Relaxed structures from a DFT study of interstitial B in GeTe (R3m)

They can include metastable forms and reference structures, such as a clean host or a free molecule. Learned potentials proposed many of the starting structures, and made any amorphous part.

A periodic cell (BGe25Te25, charge -1, net moment 2 μB), relaxed in HSE06:
51
Lattice="0 0 -10.8076 10.4285 6.0209 -3.6025 0 -12.0418 -3.6025" pbc="T T T"
Te 8.357 -7.142 -16.528
Te 10.419 -3.59 -16.548
Ge 2.058 -8.448 -14.396
Ge 4.575 -4.599 -14.44
Ge 7.98 -4.625 -14.381
Ge 6.252 -1.634 -14.38
Te 6.322 1.29 -12.861
Te 2.057 -6.053 -12.81
Te 6.259 -6.066 -12.769
Te 4.143 -2.408 -12.769
Te 8.443 -2.368 -12.763
Ge 4.139 -7.24 -10.899
Ge 0.155 -7.15 -10.937
Ge 2.068 -3.659 -10.896
Ge 6.297 -3.604 -10.943
Ge 4.149 0.013 -10.887
Ge 8.38 0.009 -10.915
Ge 6.26 3.501 -10.913
Te 4.163 -4.836 -9.414
Te 8.437 -4.805 -9.398
Te 2.059 -1.154 -9.41
Te 6.325 -1.151 -9.399
Te 4.207 2.404 -9.365
Te 2.136 -8.435 -9.312
Te 0.034 -4.795 -9.309
Te 8.423 2.422 -9.315
Ge 8.541 -2.305 -7.527
Ge 6.28 -6.262 -7.42
Ge 2.171 -5.99 -7.35
Ge 3.988 -2.29 -7.416
Ge 0.043 -9.631 -7.315
Ge 10.381 -5.983 -7.286
Ge 6.285 1.121 -7.291
Ge 8.354 4.766 -7.281
Ge 4.206 -9.598 -7.193
Ge 0.063 -2.418 -7.193
Ge 2.105 1.135 -7.193
Ge 10.407 1.162 -7.194
Te 6.287 -3.611 -6.528
Te 0.119 -7.176 -5.802
Te 6.298 3.532 -5.805
Te 4.265 -7.153 -5.733
Te 2.209 -3.6 -5.734
Te 0.112 -0.01 -5.658
Te 4.279 -0.046 -5.725
Te 8.368 -0.042 -5.74
B 6.297 -3.604 -4.401
Ge 2.007 -1.164 -3.716
Ge 8.311 2.433 -3.593
Te 0.033 -2.404 -2.161
Te 2.152 1.243 -2.106
